Relaxed structures from a DFT study of Bi on Al's site in AlF3 (R-3c)

They can include metastable forms and reference structures, such as a clean host or a free molecule. Learned potentials proposed many of the starting structures, and made any amorphous part.

A periodic cell (Al15BiF48, charge -2), relaxed in HSE06 with forces of up to 0.23 eV/Å left:
64
Lattice="-4.884 -8.4593 0 -9.768 0 0 -4.884 -2.8198 -8.323" pbc="T T T"
Al -12.316 -7.036 -8.317
Al -9.791 -2.819 -8.313
Bi -9.46 -10.6 -7.94
F -17.279 -9.962 -7.353
F -11.349 -8.094 -7.267
F -13.714 -7.404 -7.267
F -8.792 -7.371 -7.299
F -6.991 -5.608 -7.331
F -11.134 -3.437 -7.314
F -14.356 -9.89 -7.243
F -16.062 -7.937 -7.221
F -11.845 -5.736 -7.181
F -8.805 -3.893 -7.244
F -6.52 -3.055 -7.131
F -13.712 -4.116 -6.967
Al -14.71 -8.467 -6.231
Al -9.832 -8.519 -6.237
Al -12.213 -4.297 -6.166
Al -7.352 -4.234 -6.228
F -13.278 -8.888 -5.255
F -10.846 -9.618 -5.164
F -15.713 -9.469 -5.151
F -10.214 -7.04 -5.227
F -8.345 -5.341 -5.195
F -10.751 -4.565 -5.175
F -5.881 -4.625 -5.231
F -12.615 -2.852 -5.152
F -8.405 -8.762 -5.073
F -15.017 -7.076 -5.15
F -13.137 -5.356 -4.979
F -7.818 -2.916 -5.048
Al -9.776 -5.637 -4.158
Al -4.91 -5.675 -4.119
Al -7.385 -1.416 -4.144
Al -2.478 -1.407 -4.142
F -11.711 -8.314 -3.442
F -6.486 -5.963 -3.302
F -11.226 -2.544 -3.214
F -8.843 -6.753 -3.125
F -11.219 -5.927 -3.136
F -4.602 -4.259 -3.074
F -9.353 -4.224 -3.105
F -3.901 -1.823 -3.122
F -8.807 -1.724 -3.116
F -6.97 -8.467 -3.047
F -13.703 -6.739 -3.018
F -6.374 -2.42 -3.038
Al -12.113 -7.121 -2.137
Al -7.406 -6.98 -2.09
Al -4.936 -2.827 -2.06
Al -9.855 -2.778 -2.046
F -12.641 -8.529 -1.359
F -5.983 -6.828 -1.174
F -10.592 -7.32 -1.135
F -12.642 -5.709 -1.064
F -7.97 -5.516 -1.121
F -10.842 -3.994 -1.095
F -3.505 -3.236 -1.074
F -10.47 -1.525 -1.115
F -5.219 -1.38 -1.081
F -5.981 -3.838 -1.004
F -8.415 -3.098 -0.988
F -8.285 -8.059 -0.946
Al -2.476 -4.256 -0.01

A periodic cell (Al15BiF48, charge -1, net moment 1 μB), relaxed in DD-RSH-CAM with forces of up to 0.17 eV/Å left:
64
Lattice="-4.884 -8.4593 0 -9.768 0 0 -4.884 -2.8198 -8.323" pbc="T T T"
Al -14.608 -11.255 -8.315
Al -17.093 -7.097 -8.313
Al -12.248 -7.027 -8.314
F -11.141 -8.042 -7.343
F -7 -5.631 -7.341
F -11.154 -3.25 -7.343
F -14.37 -9.876 -7.232
F -9.147 -9.677 -7.158
F -16.016 -7.993 -7.232
F -13.563 -7.511 -7.234
F -8.692 -7.353 -7.21
F -11.79 -5.715 -7.209
F -13.566 -4.148 -7.167
F -8.82 -3.853 -7.211
F -6.582 -3.087 -7.158
Al -14.65 -8.46 -6.215
Al -9.766 -8.436 -6.231
Al -12.185 -4.239 -6.232
Al -7.347 -4.243 -6.23
F -10.883 -9.459 -5.257
F -5.9 -4.696 -5.259
F -12.514 -2.761 -5.26
F -15.768 -9.342 -5.174
F -13.325 -8.987 -5.175
F -14.854 -7.047 -5.177
F -10.183 -7.027 -5.233
F -8.358 -5.307 -5.231
F -10.759 -4.586 -5.232
F -8.453 -8.786 -5.014
F -13.151 -5.199 -5.02
F -7.698 -2.929 -5.014
Al -9.767 -5.641 -4.237
Al -7.338 -9.85 -4.148
Al -14.627 -5.636 -4.149
Al -7.334 -1.432 -4.147
F -11.824 -8.372 -3.288
F -6.376 -6.055 -3.298
F -11.103 -2.494 -3.291
F -8.795 -6.682 -3.181
F -11.155 -5.962 -3.181
F -9.352 -4.279 -3.18
F -4.664 -4.24 -3.089
F -6.22 -2.301 -3.09
F -3.763 -1.923 -3.092
F -7.034 -8.46 -3.006
F -13.573 -6.595 -3.01
F -8.691 -1.867 -3.008
Al -12.029 -7.03 -2.116
Al -7.43 -6.904 -2.12
Al -9.839 -2.986 -2.118
Al -4.881 -2.82 -2.058
F -10.506 -7.321 -1.175
F -7.934 -5.443 -1.175
F -10.851 -4.156 -1.173
F -6.103 -6.737 -1.054
F -6.024 -3.735 -1.06
F -3.515 -3.351 -1.061
F -5.101 -1.37 -1.063
F -12.543 -8.251 -1.034
F -10.645 -1.93 -1.039
F -8.259 -7.978 -0.94
F -12.545 -5.769 -0.942
F -8.491 -3.169 -0.94
Bi -14.649 -8.455 -0.539

A periodic cell (Al15BiF48, charge -2), relaxed in DD-RSH-CAM with forces of up to 0.13 eV/Å left:
64
Lattice="-4.884 -8.4593 0 -9.768 0 0 -4.884 -2.8198 -8.323" pbc="T T T"
Al -14.687 -11.272 -8.31
Al -12.32 -7.027 -8.319
Bi -9.425 -10.563 -7.929
F -17.25 -9.971 -7.34
F -11.245 -7.98 -7.299
F -13.647 -7.544 -7.281
F -8.734 -7.47 -7.275
F -7.118 -5.611 -7.348
F -11.119 -3.498 -7.333
F -14.487 -9.892 -7.246
F -16.019 -7.866 -7.231
F -11.996 -5.72 -7.168
F -8.77 -3.773 -7.209
F -6.437 -3.151 -7.112
F -13.697 -3.989 -6.873
Al -14.723 -8.477 -6.236
Al -9.832 -8.516 -6.226
Al -7.352 -4.242 -6.225
Al -12.205 -4.276 -6.15
F -13.355 -9.019 -5.266
F -5.925 -4.742 -5.252
F -10.92 -9.513 -5.205
F -14.869 -7.071 -5.174
F -10.129 -7.047 -5.218
F -8.387 -5.27 -5.188
F -10.78 -4.65 -5.193
F -15.786 -9.338 -5.136
F -12.482 -2.835 -5.142
F -8.48 -8.857 -5.044
F -7.687 -2.93 -5.029
F -13.168 -5.25 -4.943
Al -9.777 -5.638 -4.159
Al -7.388 -1.412 -4.152
Al -4.908 -5.678 -4.121
Al -2.479 -1.404 -4.129
F -11.829 -8.286 -3.497
F -6.437 -6.08 -3.321
F -11.162 -2.455 -3.225
F -8.81 -6.675 -3.121
F -11.183 -5.991 -3.15
F -4.749 -4.255 -3.077
F -9.439 -4.23 -3.11
F -3.834 -1.936 -3.107
F -8.739 -1.819 -3.106
F -7.093 -8.483 -3.025
F -13.667 -6.645 -3.005
F -6.297 -2.282 -3.045
Al -12.114 -7.124 -2.156
Al -7.416 -6.981 -2.091
Al -9.853 -2.786 -2.057
Al -4.941 -2.823 -2.058
F -12.657 -8.507 -1.409
F -10.618 -7.4 -1.171
F -6.029 -6.918 -1.175
F -12.548 -5.734 -1.051
F -7.87 -5.489 -1.149
F -10.912 -3.92 -1.11
F -3.584 -3.364 -1.067
F -10.398 -1.528 -1.138
F -5.096 -1.388 -1.059
F -6.054 -3.715 -1.007
F -8.49 -3.177 -0.968
F -8.332 -7.968 -0.922
Al -2.481 -4.276 -0.012

A periodic cell (Al15BiF48, charge -1, atomic moments summing to 0.7 μB), relaxed in r2SCAN:
64
Lattice="-4.884 -8.4593 0 -9.768 0 0 -4.884 -2.8198 -8.323" pbc="T T T"
Al -14.614 -11.258 -8.313
Al -17.092 -7.086 -8.312
Al -12.243 -7.034 -8.315
F -11.213 -8.128 -7.295
F -6.885 -5.65 -7.295
F -11.186 -3.145 -7.287
F -14.221 -9.88 -7.23
F -9.004 -9.612 -7.205
F -16.09 -8.118 -7.234
F -13.64 -7.385 -7.241
F -8.762 -7.24 -7.229
F -11.662 -5.706 -7.234
F -13.583 -4.3 -7.211
F -8.87 -3.972 -7.242
F -6.699 -2.993 -7.199
Al -14.649 -8.46 -6.223
Al -9.756 -8.42 -6.231
Al -12.178 -4.256 -6.232
Al -7.36 -4.241 -6.232
F -5.848 -4.568 -5.258
F -12.651 -2.783 -5.26
F -10.792 -9.562 -5.25
F -15.687 -9.482 -5.181
F -13.24 -8.844 -5.185
F -15.015 -7.047 -5.184
F -10.265 -7.029 -5.215
F -8.316 -5.376 -5.219
F -10.721 -4.518 -5.215
F -8.373 -8.693 -5.048
F -13.105 -5.313 -5.045
F -7.814 -2.909 -5.045
Al -7.335 -9.857 -4.156
Al -14.633 -5.638 -4.154
Al -9.767 -5.641 -4.212
Al -7.332 -1.425 -4.154
F -11.705 -8.385 -3.277
F -6.431 -5.943 -3.294
F -11.181 -2.597 -3.284
F -8.829 -6.759 -3.166
F -11.199 -5.895 -3.157
F -9.271 -4.272 -3.164
F -4.518 -4.24 -3.093
F -6.299 -2.429 -3.092
F -3.842 -1.797 -3.103
F -6.907 -8.453 -3.036
F -13.628 -6.709 -3.034
F -8.769 -1.764 -3.045
Al -12.052 -7.039 -2.105
Al -7.41 -6.921 -2.116
Al -9.838 -2.96 -2.114
Al -4.884 -2.819 -2.06
F -10.504 -7.236 -1.123
F -6.048 -6.688 -1.056
F -8.006 -5.485 -1.131
F -10.788 -4.194 -1.133
F -5.955 -3.857 -1.06
F -3.449 -3.23 -1.062
F -5.245 -1.368 -1.065
F -12.521 -8.325 -1.026
F -8.239 -8.079 -0.985
F -12.641 -5.739 -0.979
F -8.419 -3.104 -0.985
F -10.719 -1.902 -1.045
Bi -14.648 -8.457 -0.406

A periodic cell (Al15BiF48, charge -2), relaxed in r2SCAN with forces of up to 0.41 eV/Å left:
64
Lattice="-4.884 -8.4593 0 -9.768 0 0 -4.884 -2.8198 -8.323" pbc="T T T"
Al -12.318 -7.037 -8.316
Al -9.793 -2.819 -8.311
Bi -9.458 -10.613 -7.954
F -17.266 -9.953 -7.353
F -11.353 -8.098 -7.257
F -13.716 -7.386 -7.258
F -8.794 -7.366 -7.294
F -6.976 -5.613 -7.328
F -8.808 -3.906 -7.25
F -11.135 -3.424 -7.302
F -14.334 -9.888 -7.244
F -16.058 -7.943 -7.225
F -11.834 -5.73 -7.186
F -6.524 -3.045 -7.157
F -13.721 -4.122 -6.98
Al -14.707 -8.467 -6.23
Al -9.829 -8.522 -6.237
Al -12.216 -4.293 -6.168
Al -7.347 -4.232 -6.235
F -13.268 -8.873 -5.252
F -10.829 -9.62 -5.15
F -15.705 -9.482 -5.155
F -10.22 -7.039 -5.228
F -8.341 -5.342 -5.198
F -10.753 -4.558 -5.172
F -5.876 -4.609 -5.228
F -12.635 -2.851 -5.152
F -8.398 -8.749 -5.075
F -15.034 -7.077 -5.145
F -7.82 -2.91 -5.06
F -13.134 -5.363 -4.981
Al -9.779 -5.637 -4.161
Al -4.911 -5.674 -4.117
Al -7.383 -1.416 -4.142
Al -2.478 -1.405 -4.145
F -11.705 -8.315 -3.436
F -6.493 -5.948 -3.296
F -11.232 -2.553 -3.216
F -6.953 -8.461 -3.055
F -8.847 -6.759 -3.131
F -11.225 -5.923 -3.134
F -4.582 -4.26 -3.071
F -9.346 -4.224 -3.109
F -3.902 -1.807 -3.113
F -8.815 -1.72 -3.119
F -13.709 -6.754 -3.015
F -6.381 -2.434 -3.038
Al -12.114 -7.123 -2.13
Al -7.411 -6.98 -2.092
Al -4.936 -2.827 -2.058
Al -9.857 -2.782 -2.049
F -12.605 -8.556 -1.342
F -5.99 -6.805 -1.161
F -10.589 -7.303 -1.129
F -12.659 -5.714 -1.063
F -7.99 -5.521 -1.116
F -10.844 -4.01 -1.109
F -3.504 -3.228 -1.066
F -10.489 -1.529 -1.109
F -5.239 -1.383 -1.075
F -8.291 -8.076 -0.964
F -5.979 -3.855 -1.007
F -8.414 -3.095 -0.993
Al -2.474 -4.26 -0.009

A periodic cell (Al15BiF48, charge -1, atomic moments summing to 0.7 μB), relaxed in r2SCAN with forces of up to 0.16 eV/Å left:
64
Lattice="-4.884 -8.4593 0 -9.768 0 0 -4.884 -2.8198 -8.323" pbc="T T T"
Bi -4.891 -2.814 -8.173
F -8.849 -9.422 -7.266
F -11.15 -8.161 -7.321
F -16.093 -8.077 -7.251
F -13.603 -7.408 -7.253
F -6.889 -5.581 -7.321
F -13.51 -4.533 -7.256
F -11.262 -3.177 -7.314
F -6.955 -2.966 -7.283
F -14.263 -9.905 -7.243
F -8.757 -7.115 -7.2
F -11.56 -5.772 -7.204
F -8.998 -4.035 -7.212
Al -14.654 -8.461 -6.25
Al -9.714 -8.346 -6.217
Al -12.141 -4.33 -6.213
Al -7.451 -4.242 -6.224
F -10.767 -9.539 -5.275
F -5.886 -4.556 -5.285
F -12.652 -2.817 -5.282
F -15.696 -9.487 -5.209
F -13.24 -8.844 -5.211
F -15.025 -7.04 -5.214
F -10.268 -7.015 -5.175
F -8.33 -5.383 -5.18
F -10.712 -4.517 -5.173
F -8.361 -8.684 -5.037
F -13.106 -5.335 -5.03
F -7.829 -2.896 -5.046
Al -12.209 -9.863 -4.164
Al -4.892 -5.641 -4.162
Al -12.209 -1.415 -4.162
Al -9.77 -5.639 -4.143
F -11.712 -8.376 -3.279
F -6.435 -5.954 -3.286
F -11.172 -2.593 -3.282
F -8.822 -6.764 -3.13
F -11.215 -5.897 -3.123
F -9.27 -4.255 -3.129
F -4.516 -4.236 -3.122
F -6.298 -2.437 -3.126
F -3.848 -1.793 -3.126
F -8.762 -1.722 -3.056
F -6.879 -8.479 -3.048
F -13.674 -6.726 -3.046
Al -12.128 -7.036 -2.094
Al -7.381 -6.986 -2.098
Al -9.804 -2.897 -2.097
Al -4.887 -2.819 -2.084
F -12.687 -8.306 -1.075
F -10.596 -7.266 -1.094
F -5.999 -6.848 -1.082
F -7.939 -5.538 -1.105
F -10.776 -4.109 -1.109
F -5.916 -3.886 -1.076
F -3.444 -3.177 -1.081
F -10.62 -1.771 -1.082
F -5.303 -1.387 -1.086
F -8.318 -8.122 -1.026
F -12.652 -5.661 -1.018
F -8.355 -3.135 -1.015
Al -7.316 -4.237 -0.003
Al -2.444 -4.216 -0.004
Al -4.899 -0.008 -0.003
